Calculated properties

| Formula | Symmetry | System | Theory | Remark | Result | experimental value |
|---|---|---|---|---|---|---|
| InGa<sub>6</sub>P<sub>7</sub> | R3m, No. 160 | - | r²SCAN | - | average volume per atom 21.0 Å³ per atom | - |
| MgZrNi<sub>4</sub> | F-43m, No. 216 | - | AM05 | - | N(E) within ~0.2 eV of E<sub>F</sub> 0.598 states/eV per atom | - |
| RbNaPH | P3m1, No. 156 | - | WC | - | ΔH<sub>f</sub> -0.40 eV atom⁻¹ | - |
| Ca3Ru2Au | P4/mmm | - | HSE | doubtful | average volume per atom 22.7 Å³ per atom | - |
| TaW<sub>2</sub>MoSi<sub>8</sub> | Cmmm, No. 65 | - | PET-OMat-S (machine-learned potential) | - | bulk elastic modulus 202 GPa | - |
| AlB2-type hafnium diboride | - | - | PET-OMAD-S (machine-learned potential) | without LO-TO splitting | highest-frequency Γ mode without LO–TO splitting 762 cm⁻¹ | - |
| PtRhCu<sub>10</sub> | C2/m, No. 12 | - | HISS | - | theoretical energy band gap 0.00 eV | - |
| hexagonal calcium hydride | - | started as Cmcm | PET-OMAD-S (machine-learned potential) | - | ΔE (vs. Pnma phase) 40.84 meV atom⁻¹ | - |
| InAl<sub>3</sub>P<sub>3</sub>Sb | P3m1, No. 156 | on the lattice of InAl3P3As | MACE-MPA-0 (machine-learned potential) | without LO-TO splitting | highest-frequency Γ mode without LO–TO splitting 474 cm⁻¹ | - |
| BaKAuF6 | C2 | - | r²SCAN-L | doubtful | m<sub>h</sub>* (harmonic average over directions) 5.087 m₀ | - |
| Zr<sub>3</sub>GeO<sub>8</sub> | Pmmm, No. 47 | - | GGA-PBEsol | - | average volume per atom 12.0 Å³ per atom | Zr3GeO8 (I-42m): volume 10.91 Å³/atom (diffraction) |
| Sr<sub>2</sub>TlGa<sub>3</sub>P<sub>4</sub> | Cm, No. 8 | - | PET-MAD-S 1.6 (machine-learned potential) | - | bulk elastic modulus 57 GPa | - |